First-principles data

compound & space group & case & experimental value & method & remark & result \\
\hline
fluorite-type AuGa2 & - & - & a = 6.076 Å & PBEsol & - & lattice constant a 6.085 Å; density 9.919 g/cm³; mean distance to the nearest neighbour 2.635 Å \\
Ag6 Au5 In3 & P3m1, trigonal & biaxial ε∥ = -0.75%, (0001) plane & - & PBEsol & - & lattice constant a 2.968 Å; lattice constant c 32.80 Å; density 13.11 g/cm³; mean distance to the nearest neighbour 2.883 Å; shortest distance from Ag to its first shell of neighbours 2.843 Å; longest distance from Ag to its first shell of neighbours 2.979 Å \\
Ge1 Sb2 Se2 Te2 & R-3m, rhombohedral & biaxial ε∥ = -3%, (0001) plane & - & r²SCAN & - & lattice constant a 4.029 Å; lattice constant c 39.72 Å; density 6.506 g/cm³; mean distance to the nearest neighbour 2.877 Å; shortest distance from Ge to its first shell of neighbours 2.765 Å; longest distance from Ge to its first shell of neighbours 2.765 Å \\
TlSbPF & R3m & +0.75% uniaxial strain along [1-100] & - & rev-vdW-DF2 & - & lattice constant a 3.884 Å; lattice constant c 21.94 Å; density 6.569 g/cm³; mean distance to the nearest neighbour 2.608 Å; shortest distance from F to its first shell of neighbours 2.582 Å; longest distance from F to its first shell of neighbours 2.586 Å \\
LiNiO2 & C2/m & +3% biaxial strain in the (100) plane & - & PBEsol & doubtful & lattice constant a 4.994 Å; shortest distance from Ni to its first shell of neighbours 1.930 Å; longest distance from Ni to its first shell of neighbours 2.011 Å \\
orthorhombic MnNiGe & Pnma & +1.2% uniaxial strain along [010] & MnNiGe (Pnma): a = 6.041, b = 3.717, c = 7.078 Å (100 K, synchrotron powder XRD, on the paper's own axes) & PBE & - & lattice constant a 5.978 Å; lattice constant b 3.708 Å; lattice constant c 7.087 Å; density 7.875 g/cm³; mean distance to the nearest neighbour 2.396 Å; shortest distance from Mn to its first shell of neighbours 2.530 Å \\
Bi1 Cd2 & P6_3/mmc, hexagonal & pressure: 6 GPa & - & PBE & - & lattice constant a 5.273 Å; lattice constant c 6.071 Å; density 9.856 g/cm³; mean distance to the nearest neighbour 3.036 Å; shortest distance from Cd to its first shell of neighbours 3.036 Å; longest distance from Cd to its first shell of neighbours 3.402 Å \\
Mo1 O6 W1 & P4mm, tetragonal & - & - & PBE & - & lattice constant a 5.331 Å; lattice constant c 4.066 Å; density 5.401 g/cm³; mean distance to the nearest neighbour 1.821 Å; shortest distance from O to its first shell of neighbours 1.714 Å; longest distance from O to its first shell of neighbours 1.913 Å \\
YAlO3 & R-3c & +1% biaxial strain in the (0001) plane & unstrained YAlO3 (perovskite, Pnma): density = 5.35 g/cm³ (from unit-cell volume) & PBEsol & - & lattice constant a 5.309 Å; lattice constant c 12.53 Å; density 5.337 g/cm³; mean distance to the nearest neighbour 1.968 Å; shortest distance from O to its first shell of neighbours 1.900 Å; longest distance from O to its first shell of neighbours 1.900 Å \\
Cd6 Se1 Te5 & P31m, trigonal & - & - & PBE & - & lattice constant a 8.011 Å; lattice constant c 7.585 Å; density 5.482 g/cm³; mean distance to the nearest neighbour 2.793 Å; shortest distance from Se to its first shell of neighbours 2.703 Å; longest distance from Se to its first shell of neighbours 2.711 Å \\
Cd1 S1 Se1 Zn1 & Pmc2_1, orthorhombic & -1.2% [010] uniaxial strain & - & PBEsol & - & lattice constant a 4.015 Å; lattice constant b 6.959 Å; lattice constant c 6.688 Å; density 5.134 g/cm³; mean distance to the nearest neighbour 2.415 Å; shortest distance from Cd to its first shell of neighbours 2.522 Å \\
Ru3IrO8 & C2/m & +0.75% biaxial strain in the (001) plane & - & r²SCAN & - & lattice constant a 9.039 Å; lattice constant b 6.314 Å; lattice constant c 4.436 Å; density 8.179 g/cm³; mean distance to the nearest neighbour 1.944 Å; shortest distance from Ru to its first shell of neighbours 1.938 Å \\
Ga1 In1 N2 & P3m1, trigonal & +2% [11-20] uniaxial strain & - & PBE & - & lattice constant a 3.398 Å; lattice constant c 16.62 Å; density 6.287 g/cm³; mean distance to the nearest neighbour 2.030 Å; shortest distance from Ga to its first shell of neighbours 1.949 Å; longest distance from Ga to its first shell of neighbours 2.069 Å \\
Fe1 Ge2 & Fmmm, orthorhombic & - & Fe1 Ge2 (tetragonal, I4/mcm): density = 7.7 g/cm³ & PBEsol & - & lattice constant a 4.883 Å; lattice constant b 8.232 Å; lattice constant c 8.247 Å; density 8.059 g/cm³; mean distance to the nearest neighbour 2.491 Å \\
antiperovskite Sc3BPb & - & - & a = 4.622 Å (diffraction) & PBEsol & - & lattice constant a 4.630 Å; density 5.902 g/cm³; mean distance to the nearest neighbour 2.507 Å \\
La-123 (Ba2LaCu3O7) & - & - & a = 3.923, c = 11.782 Å (La-123 structure, X-ray diffraction, on the paper's own axes) & r²SCAN & - & lattice constant a 3.881 Å; lattice constant b 3.926 Å; lattice constant c 11.76 Å; density 6.638 g/cm³; mean distance to the nearest neighbour 2.105 Å; shortest distance from O to its first shell of neighbours 1.854 Å \\